Calculated properties

compound; space group; system; functional; remark; result; measured
cubic BaMg₄La; No. 216; -; PET-OMat-S (machine-learned potential); -; formation energy -0.06 eV per atom; -
tetragonal Nb₅Mo₃; No. 123; under 4.5 GPa pressure; DFT-HSE06; without LO-TO splitting; highest zone-center phonon frequency 267 cm⁻¹; -
rhombohedral Sn₃SeS₅; No. 146; -; HSE06+D3(BJ); -; lowest optical phonon at the zone centre (negative if imaginary) 72.79 cm⁻¹; -
tetragonal PtCd₂In; No. 123; -; DFT (LDA); -; volume 18.1 Å³ per atom; -
cubic elemental ruthenium; No. 223; -; r²SCAN+rVV10; -; density of states within about 0.2 eV of the Fermi level 1.266 states/eV per atom; -
orthorhombic lanthanum trialuminide; No. 59; -; vdW-DF2; -; formation energy -0.45 eV per atom; LaAl3 (P63/mmc): formation enthalpy = -176 kJ/mol (powder, direct calorimetry)
B19 WIr; -; biaxially strained by +0.8% in the (001) plane; PET-OMat-S (machine-learned potential); -; "energy relative to the unstrained cell 3.784 meV/atom; mean in-plane stress, positive in tension 5.010 GPa"; -
rhombohedral CdHfN₂; No. 166; -; AM05; -; volume 12.4 Å³ per atom; -
hexagonal cadmium monosulfide; -; uniaxial strain ∥ [0001]: +2%, transverse dimensions constant; DFT-r2SCAN; -; "energy relative to the unstrained cell 2.946 meV/atom; uniaxial stress, positive in tension 1.842 GPa"; -
monoclinic Mg₆SSe₂Te₃; No. 6; biaxially strained by -2.4% in the (100) plane; r²SCAN+D3(BJ)-ATM; -; "mean electronic relative permittivity 4.654; long-wavelength refractive index (mean over directions) 2.157"; -
BaMgZnGa2; I-4m2; +2% uniaxial strain along [110]; r²SCAN+D3(BJ); -; "density of states within about 0.2 eV of the Fermi level 0.415 states/eV per atom; energy relative to the unstrained cell 2.128 meV/atom; uniaxial stress, positive in tension 1.415 GPa"; -
SrHfPd2; P4/mmm; -; DFT-HSE06; -; elastic Debye temperature 225.8 K; -
hexagonal vanadium diboride; -; -; PBEsol+DMFT; -; "largest lasting moment of a d shell in the paramagnet 0.134 μB; largest instantaneous moment of a d shell 1.761 μB; mass enhancement of the quasiparticles 1.188"; -
cubic ScRhCuAl; No. 216; -; DFT-HSE06; -; computed band gap 0.00 eV; -
Pb2Sn4Te3Se3; C2/m; -; WC; doubtful: it includes the strain energy of another functional's geometry; energy of mixing from PbSn2Te3 and PbSn2Se3 in the Immm structure 16.04 meV/atom; -
monoclinic Y₆In₂GaP₃; No. 12; -; DFT-PBEsol; -; formation energy -1.05 eV per atom; -
orthorhombic Cs₂KMoBr₃F₃; No. 42; -; DFT-HSE06; doubtful: two programs disagree under PBEsol; largest spin moment on one atom 1.916 μB; -
rhombohedral NaLaHfSnO₆; No. 146; -; DFT-PBEsol; -; "mean electronic relative permittivity 4.490; long-wavelength refractive index (mean over directions) 2.119; birefringence (extraordinary less ordinary index) -0.058"; -
zinc monoxide; -; +1% uniaxial strain parallel to [1-100]; rigid-ion Morse (force field); -; volume 11.6 Å³ per atom; unstrained ZnO (P63mc): volume = 11.90 Å³/atom (293 K, diffraction)
Rb3CuI2; Immm; +0.5% biaxial strain in the (001) plane; MACE-MPA-0 (machine-learned potential); without LO-TO splitting; highest zone-center phonon frequency 78 cm⁻¹; -
tetragonal CaCuSn; No. 129; -; r²SCAN+rVV10; -; density of states within about 0.2 eV of the Fermi level 0.459 states/eV per atom; -
MgPd5; Cmmm; -; PET-OMat-S (machine-learned potential); without LO-TO splitting; highest zone-center phonon frequency 252 cm⁻¹; -
Cu7Al; P-6m2; on the lattice of Zn7Al; HISS+SOC; -; density of states within about 0.2 eV of the Fermi level 0.216 states/eV per atom; -
tetragonal rubidium azide; No. 140; lattice parameters set to CsN₃ values; DFT-PBEsol; without LO-TO splitting; highest zone-center phonon frequency 2072 cm⁻¹; unstrained RbN3 (I4/mcm): highest zone-centre phonon = 2008 cm⁻¹ (infrared)
tetragonal La₂Pd₂PBiO₂; No. 99; -; DFT-r2SCAN; -; lowest optical phonon at the zone centre (negative if imaginary) 44.12 cm⁻¹; -
rhombohedral GdAgO₂; No. 166; -; DFT-r2SCAN; -; computed band gap 2.70 eV; -
trigonal Sn₃Ge₈Si; No. 156; applied [11-20]–[0001] shear of +6.75%; DFT-r2SCAN; -; "energy relative to the unstrained cell 12.58 meV/atom; shear stress 2.336 GPa"; -
omega-phase columbium; -; uniaxial strain ∥ [1-100]: +3%, transverse dimensions constant; GFN1-xTB (tight binding); -; lowest optical phonon at the zone centre (negative if imaginary) -110.2 cm⁻¹; -
LaMn2Ge2N; Cmmm; +2% biaxial strain in the (001) plane; DFT-PBEsol; -; net magnetic moment 0.00 μB per atom; -
Cs2PoI6; I4/m; +4.5% biaxial strain in the (001) plane, other dimensions held; DFT-PBEsol; without LO-TO splitting; highest zone-center phonon frequency 137 cm⁻¹; -
tetragonal Sn₂GeSi₅; No. 111; +1.5% uniaxial strain parallel to [110]; PBEsol on HSE06 bands + spin-orbit coupling; doubtful; "hole mobility at 300 K (mean over directions) 2313 cm²/(V s); hole mobility at 300 K (along the stress) 464.8 cm²/(V s); hole mobility at 300 K (across the stress, on average) 3237 cm²/(V s)"; -
monoclinic Ba₂TcH₇; No. 8; applied [001]–[010] shear of +6.75%; DFT-PBEsol; -; mean distance to the nearest neighbour 1.883 Å; -